GaIn2Na3O6 in P-31m, ε_[0001] = -1%, uniaxial | DFT (PBEsol) | atomic volume: 12 Å³ per atom
fluorite ceria, ε_[001] = -1.5%, uniaxial | SOGGA | atomic volume: 13 Å³ per atom [experimental value: unstrained CeO2 (Fm-3m): volume 13.20 Å³/atom (diffraction)]
PbCl2-type stannous chloride | rVV10 | atomic volume: 26 Å³ per atom [experimental value: volume 26.49 Å³/atom (diffraction)]
Pb3Sn3Si2 in P3m1, (0001) in-plane biaxial strain of -0.5% | PET-OMat-S (machine-learned potential) | atomic volume: 34 Å³ per atom
Mg2BaO3 in Immm, (100) in-plane biaxial strain of +0.8% | DFT (PBEsol) | atomic volume: 13 Å³ per atom
GaInS3 in Cmc21, (010) in-plane biaxial strain of -0.75% | PET-OMat-S+D3(BJ) (machine-learned potential) | atomic volume: 22 Å³ per atom
In2Te in P-3m1 | r2SCAN-L | atomic volume: 32 Å³ per atom
Rb2CdI3Cl in Immm | DFT (PBEsol) | atomic volume: 40 Å³ per atom
Ag5Cu3 in P4/mmm, +1.5% uniaxial strain along [110] | PET-OMat-S (machine-learned potential) | atomic volume: 16 Å³ per atom
CuNiTi in Cmcm | BEEF-vdW | atomic volume: 13 Å³ per atom
BeHgMgS3 in Imm2, (001) in-plane biaxial strain of -3% | HSEsol+SOC | atomic volume: 19 Å³ per atom
PbS in R3m | AM05 | atomic volume: 31 Å³ per atom [experimental value: PbS (Fm-3m): volume 25.98 Å³/atom (200 K, diffraction)]
lithium hydrogen selenide (LiHSe) in Amm2 | r2SCAN+rVV10 | atomic volume: 18 Å³ per atom
In3GaAl2N6 in P3m1, -1.2% biaxial strain in the (0001) plane | DFT (PBEsol) | atomic volume: 13 Å³ per atom
InLiCs2Cl6 in P-3m1 | r2SCAN+D3(BJ)-ATM | atomic volume: 28 Å³ per atom [experimental value: InLiCs2Cl6 (R-3m): volume 28.02 Å³/atom (diffraction)]
Zn2SrBa5 in I4/mmm | DFT (PBEsol) | atomic volume: 44 Å³ per atom
InHf4ZnC2 in P-6m2 | r2SCAN meta-GGA | atomic volume: 17 Å³ per atom
AlIn2Zr in I4/mmm | r2SCAN meta-GGA | atomic volume: 21 Å³ per atom
Ga6Se5S in P3m1 | rVV10 | atomic volume: 25 Å³ per atom
SnIn4Sb in P4mm | HSE06 hybrid DFT | atomic volume: 28 Å³ per atom
ZrSe in P63/mmc | OFR2 | atomic volume: 20 Å³ per atom
V4CP2N in P-3m1 | DFT (PBEsol) | atomic volume: 11 Å³ per atom
SiGe in P-6m2, (0001) in-plane biaxial strain of +1% | DFT (PBEsol) | atomic volume: 22 Å³ per atom
CdBeGeS4 in I-4 | DFT (PBEsol) | atomic volume: 20 Å³ per atom
AlInO3 in P21/m | r2SCAN meta-GGA | atomic volume: 12 Å³ per atom
ZnCuAs in P63mc, (11-20) in-plane biaxial strain of +0.8% | HSE06 hybrid DFT | atomic volume: 18 Å³ per atom
InLuY2Mg2 in P-3m1, (0001) in-plane biaxial strain of +0.75% | DFT (PBEsol) | atomic volume: 26 Å³ per atom
Al4NAs3 in Amm2, (001) in-plane biaxial strain of +1.5% | r2SCAN meta-GGA | atomic volume: 19 Å³ per atom
FeNbF6 in Fm-3m, +1% biaxial strain in the (001) plane | r2SCAN meta-GGA | atomic volume: 16 Å³ per atom [experimental value: unstrained FeNbF6 (R-3): volume 14.92 Å³/atom (diffraction)]
YSCl in Pmmn | HSE06+D3 | atomic volume: 27 Å³ per atom
GaPdFeMn in F-43m | MACE-MPA-0 (machine-learned potential) | atomic volume: 14 Å³ per atom
Pd3AuW2 in Pmm2 | PET-MAD-S 1.6 (machine-learned potential) | atomic volume: 15 Å³ per atom